Calculated properties

* Fe₅Si₃ (P6₃/mcm): DFT (PBEsol) cell length a 6.620 Å, unit cell dimension c 4.621 Å [observed: a = 6.759, c = 4.72 Å (D8_8)]
* (112̄0)-oriented ordered Cd₀.₅Zn₀.₅Se surface (P3m1), 6.2 Å slab: PBEsol+D3(BJ) (remark: doubtful: it includes the strain energy of another functional's geometry) E_surf 0.55 J/m²
* (010)-oriented InGaS₂Te surface (Imm2), 11.2 Å slab: DFT (r2SCAN) (remark: doubtful: the cell's symmetry or starting geometry may have kept it from a lower structure) E_surf 0.68 J/m²
* ordered Zn₀.₂₅Cd₀.₂₅Hg₀.₅S (P4̄2m): optB88-vdW (remark: doubtful: the gap is so narrow that the bands may be inverted) hole effective mass mh* harmonically averaged over directions 0.104 m_e
* CdCl2-type nickelous iodide (R3̄m), ultrathin sheet, thickness 1 layer: PBE+D3(BJ) (remark: not the ground state) maximum atom-resolved spin moment 1.232 μB
* ordered FeS₀.₅Se₀.₅ (P4mm), ultrathin sheet, 3 monolayers: DFT (r2SCAN) (remark: doubtful) workfunction 4.45 eV
* (100)-oriented TiW surface (Cmmm), 7.9 Å slab: DFT (r2SCAN) mean nearest-neighbor separation 2.644 Å, film thickness (nucleus to nucleus) 6.226 Å, shortest interatomic distance d_min 2.587 Å
* ordered W₀.₅Mo₀.₅Te₂ (Pmma), ultrathin sheet, thickness 1 layer: HSE06@PBE ionization potential (IP) 4.87 eV
* NiCu, (100) film, about 8 Å thick ({111} on the underlying cubic axes): DFT (PBEsol) electronic DOS in a window of about ±0.2 eV centered on the Fermi energy 1.169 states/eV per atom, spin polarization around the Fermi energy -52.51 %, maximum atom-resolved spin moment 0.297 μB
* Au₅Sb (R32), As atom occupying a Sb lattice site, 1 in every 4 substituted: DFT (PBEsol) (remark: doubtful) substitutional energy 0.38 eV
* ordered In₀.₅Ga₀.₅P (Pmn2₁): PET-OMAD-S (machine-learned potential) V/N 22.6 Å^3/atom
* NaCd (Pmmn), (010) surface, 13.1 Å film: DFT (PBEsol) workfunction 2.81 eV
* CsAgO (I4/mmm): DFT (PBE) (remark: doubtful: it includes the strain energy of another functional's geometry) enthalpy of formation -0.78 eV per atom
* ordered W₀.₅Mo₀.₅O₃ (Pm), ultrathin sheet, 2 monolayers: rev-vdW-DF2 (remark: doubtful) E_vac − E_CBM 7.21 eV
* ordered MgSi₀.₅Ge₀.₅As₂ (I4̄): DFT (PBEsol) computed VBM–CBM gap 1.08 eV
* Ti₃MoSi₈ (Imm2): DFT (r2SCAN) electronic DOS in a window of about ±0.4 eV centered on the Fermi energy 0.385 states/eV per atom
* Hf2CN (P4/mmm), (110) surface, 6.8 Å film: DFT (PBE) workfunction 2.91 eV
* (112̄0)-oriented TlGaPAs surface (R3m), 4.1 Å slab: DFT (PBEsol) computed lowest direct bandgap 1.406 eV
* MgGeO₃ (magnesium metagermanate) (P1): DFT (PBE) cell length a 3.007 Å, b lattice parameter 6.084 Å, unit cell dimension c 6.519 Å
* alpha-PbO2-type germanium(IV) oxide: DFT (PBEsol) cell length a 4.321 Å, b lattice parameter 5.340 Å, unit cell dimension c 4.786 Å
* rock salt rubidium hydride (Fm3̄m): DFT (PBEsol) computed VBM–CBM gap 2.69 eV [observed: band gap 4.91 eV (powder, optical transmission)]
* (010)-oriented Ge₂Sc₂SeTe₄ surface (Cm), 11.5 Å slab: DFT (r2SCAN) ionization potential (IP) 5.12 eV
* (100)-oriented PbSi₂Ge₃ surface (I4̄m2), 6.2 Å slab: DFT (PBE) electronic DOS in a window of about ±0.2 eV centered on the Fermi energy 0.420 states/eV per atom
* WMoCo6 (P-6m2), Ni substituting for Co (site 1 of 2), 16.7% Ni: DFT (LDA) electronic DOS in a window of about ±0.4 eV centered on the Fermi energy 0.962 states/eV per atom, total magnetization of the cell 0.009 μB, maximum atom-resolved spin moment 0.004 μB